ordered Zr₀.₂₅Ti₀.₇₅O₂ in P2, no. 3 (+0.8% [001] uniaxial strain) was studied in GFN1-xTB (tight binding), where its average volume per atom equals 9.8 Å³ per atom. C-type Lu₂Si₂O₇ (-1.2% [100] uniaxial strain) was studied in PBEsol, where its average volume per atom equals 12.5 Å³ per atom. Experimentally, unstrained Lu2Si2O7 (C2/m) has a volume of 12.51 Å³/atom (293 K, diffraction). Cd₇SSe₂Te₄ in Cm, no. 8 was studied in PBE, where its average volume per atom equals 32.7 Å³ per atom. Within MACE-MPA-0 (machine-learned potential), Ba₂TiTaO₆ in P4/mmm, no. 123 ((110) in-plane biaxial strain of -1%) is found to have an average volume per atom of 13.6 Å³ per atom. Within PBEsol, Ga₂AlP₃ in P3m1, no. 156 is found to have an average volume per atom of 20.2 Å³ per atom. Within PET-OMat-S (machine-learned potential), Fe₃Ge₂ in P6̄m2, no. 187 is found to have an average volume per atom of 13.7 Å³ per atom. ordered Mg₀.₂Zn₀.₈S in R3m, no. 160 (-1.2% [112̄0] uniaxial strain) was studied in r2SCAN, where its average volume per atom equals 20.0 Å³ per atom. Within PBE, 2H-Au is found to have an average volume per atom of 18.0 Å³ per atom. In the lab, Au (P63/mmc) shows a volume of 17.77 Å³/atom (diffraction). Within SevenNet-0 (machine-learned potential), YTaO₄ in Pmn2₁, no. 31 is found to have an average volume per atom of 22.6 Å³ per atom. Experimentally, YTaO4 (P2/c) has a volume of 12.21 Å³/atom (diffraction). ordered Sn₀.₅Si₀.₅O₂ in Cmmm, no. 65 (+1% [001] uniaxial strain) was studied in rigid-ion Morse (force field), where its average volume per atom equals 10.1 Å³ per atom. HfNbN₂ in Ama2, no. 40 was studied in PET-MAD-S 1.6 (machine-learned potential), where its average volume per atom equals 11.1 Å³ per atom. Cd2MgBr6 in P-3m1 was studied in PET-OMAD-S (machine-learned potential), where its average volume per atom equals 28.0 Å³ per atom. Within MACE-MPA-0+D3(BJ) (machine-learned potential), YPtBi in F-43m (+1.6% uniaxial strain along [001]) is found to have an average volume per atom of 24.7 Å³ per atom. Within PBEsol, rutile (TiO₂) is found to have an average volume per atom of 10.3 Å³ per atom. When TiO2 (P42/mnm) is measured, the volume is 10.41 Å³/atom (diffraction). Within PBEsol, YHfZr₃AlN₂ in P3m1, no. 156 (at 5 gigapascals) is found to have an average volume per atom of 16.8 Å³ per atom. Within PET-OMat-S (machine-learned potential), Ga2AlN3 in P3m1 (P3m1 order with 33% unlike pairs) is found to have an average volume per atom of 11.4 Å³ per atom. Within SevenNet-0 (machine-learned potential), TiAl in P6̄m2, no. 187 (at 4 gigapascals) is found to have an average volume per atom of 16.1 Å³ per atom. Within PBE, Pb4Sn2Bi2O13 in Imm2 is found to have an average volume per atom of 15.6 Å³ per atom. Ga5P2As2Sb in R3m (-1.6% biaxial strain in the (10-10) plane) was studied in PBE, where its average volume per atom equals 23.2 Å³ per atom. Within PBEsol, Rb₅AgTe₃ in P6̄2m, no. 189 is found to have an average volume per atom of 47.3 Å³ per atom. Within PBE, PbSi₅N₈ in R3̄m, no. 166 ((0001) in-plane biaxial strain of +1.5%) is found to have an average volume per atom of 9.9 Å³ per atom. Within optB88-vdW, ZnSnN2 in R-3m is found to have an average volume per atom of 11.8 Å³ per atom. Within r2SCAN, VSn2 in Fddd is found to have an average volume per atom of 20.1 Å³ per atom. In the lab, it shows a volume of 20.24 Å³/atom (diffraction). MnVGaSn₂ in Cmce, no. 64 was studied in PBE, where its average volume per atom equals 17.8 Å³ per atom. Al₂Se₃ in P3̄m1, no. 164 was studied in LDA, where its average volume per atom equals 21.1 Å³ per atom. Experiment gives Al2Se3 (Cc) a volume of 24.63 Å³/atom (diffraction). CoSe in Fm-3m (at 3 GPa) was studied in SevenNet-0 (machine-learned potential), where its average volume per atom equals 15.2 Å³ per atom. In the lab, CoSe (P63/mmc) at ambient pressure shows a volume of 15.12 Å³/atom (diffraction). Pb₃CdSn₂Te₆ in Amm2, no. 38 ((100) in-plane biaxial strain of -3%) was studied in MACE-MPA-0 (machine-learned potential), where its average volume per atom equals 31.9 Å³ per atom. Within r2SCAN+rVV10, HfTaNi₆ in P6̄m2, no. 187 is found to have an average volume per atom of 12.2 Å³ per atom. Hf₂ZrC₂N in P3m1, no. 156 ((0001) in-plane biaxial strain of +2.4%) was studied in PBE, where its average volume per atom equals 12.9 Å³ per atom. Within GFN1-xTB (tight binding), Ga₄As₃Bi in Pmm2, no. 25 is found to have an average volume per atom of 27.2 Å³ per atom. Ga₆AlP₂As₅ in Cm, no. 8 (+1% [100] uniaxial strain) was studied in SevenNet-l3i5 (machine-learned potential), where its average volume per atom equals 22.9 Å³ per atom. AlGaO₃ in Pnma, no. 62 was studied in r2SCAN+rVV10, where its average volume per atom equals 9.2 Å³ per atom.